Computed values

According to PET-MAD-S 1.6 (machine-learned potential), the scandium titanium nitride ScTiN₂ in No. 59 (remark: without LO-TO splitting) has a highest optical phonon frequency at Γ of 592 cm⁻¹.
At the MACE-MPA-0 (machine-learned potential) level, PtLiSi in F-43m (remark: without LO-TO splitting) shows a highest optical phonon frequency at Γ of 424 cm⁻¹.
At the PET-MAD-S 1.6+D3(BJ) (machine-learned potential) level, LiBiTeO6 in Imma (remark: without LO-TO splitting) shows a highest optical phonon frequency at Γ of 842 cm⁻¹.
According to PBEsol, cubic ScN ((111)-plane biaxial strain: +3%, cell clamped out of plane) (remark: without LO-TO splitting) has a highest optical phonon frequency at Γ of 247 cm⁻¹. As measured, ScN (Fm-3m) has a highest zone-centre phonon of 340.7 cm⁻¹ (film, spectroscopic ellipsometry).